Crystal  Symmetry  System  measured  Method  Remark  Compression modulus [GPa]
Ru12Al2In  I4/m  -  -  PET-OMat-S (machine-learned potential)  -  227
TaCo7  Fm-3m  -  -  PET-OMat-S (machine-learned potential)  -  178
Cd2 S3 Se1 Sn2  #139  -  -  PET-MAD-S 1.6 (machine-learned potential)  -  60
In1 O4 Sb1  #65  -  -  CHGNet 0.3.0 (machine-learned potential)  -  137
C3 Ga2 Mo5  #166  -  -  PET-OMat-S (machine-learned potential)  -  192
Co3 Pd5  #123  -  -  PBEsol  -  209
Mo1 N2 Ti1  #194  -  -  PBEsol  -  332
N6 Si1 W5  #156  -  -  PBEsol  -  312
ZrCr2AlC2  P63/mmc  on the lattice of TiCr2AlC2  -  PBEsol  -  280
As4 Si3  #215  -  -  PBEsol  -  64
Ni1 Si1 V1  #62  -  -  HSE06  -  215
Ge5 Nb2 Si1 W1  #5  -  -  r²SCAN  -  170
B5 In1 N3 P3  #8  -  -  PET-OMAD-S (machine-learned potential)  -  128
MnCo5Ga6  Cmmm  -  -  PET-OMat-S (machine-learned potential)  -  139
Mo1 P2 V1  #156  -  -  PET-MAD-S 1.6 (machine-learned potential)  -  189
Cr1 F6 Ga1  #143  -  -  MACE-MPA-0 (machine-learned potential)  -  37
Be1 Te4 Zn3  #121  -  -  PET-OMAD-S+D3(BJ) (machine-learned potential)  -  57
Nb1 W3  #63  -  -  PET-OMat-S (machine-learned potential)  -  263
Ba1 N2 Zr1  #166  -  -  PET-OMAD-S (machine-learned potential)  -  141
Hg1 Te3 Zn2  #44  -  -  PBEsol  -  48
C5 Si3 Ta1 W1  #156  -  -  PET-OMat-S (machine-learned potential)  -  204
C1 Hf4 N1 Si2  #164  -  -  PBEsol  -  182
Au2 Pt3 Ti1  #65  -  -  EAM (force field)  -  193
Bi2 La8 S1 Se1 Te4  #12  -  -  r²SCAN  -  59
Cu3 V1  #194  -  -  HISS  not the ground state  109
Mo2 N1 Zn1  #194  -  -  r²SCAN  -  235
Au5Cd4  I4/mmm  -  -  PET-MAD-S 1.6 (machine-learned potential)  -  93
C2 Mo1 W1  #187  same cell size and shape as NbMoC2  Mo0.5W0.5C (alloy, P-6m2): bulk modulus = 399.9 GPa (in situ high-pressure XRD)  r²SCAN  -  306
Cu1 O3 Y1  #221  -  -  r²SCAN  -  205
La2 Pd4 Si1 Sn3  #115  -  -  HSE06  -  104
P1 Rh3 Sr4  #25  -  -  PET-OMat-S (machine-learned potential)  -  43
Co1 Ta1 V1  #125  -  -  PBEsol  -  230